tetragonal MgAl2Se4 in I-42m, No. 121, under biaxial strain of +1.5% in the (001) plane | r²SCAN | atomic volume: 25.7 A^3/atom
rhombohedral ordered PbSe0.5Te0.5 in R-3m, No. 166, under biaxial strain of -3% in the (0001) plane | GFN1-xTB (tight binding) | atomic volume: 27.4 A^3/atom
hexagonal GaN (gallium nitride) in P63/mmc, No. 194 | PET-OMAD-S (machine-learned potential) | atomic volume: 9.6 A^3/atom; vs observed: GaN (P63mc): volume 11.52 Å³/atom (diffraction)
rhombohedral ordered ZrPtGe0.5Sn0.5 in R3m, No. 160 | SevenNet-0 (machine-learned potential) | atomic volume: 21.1 A^3/atom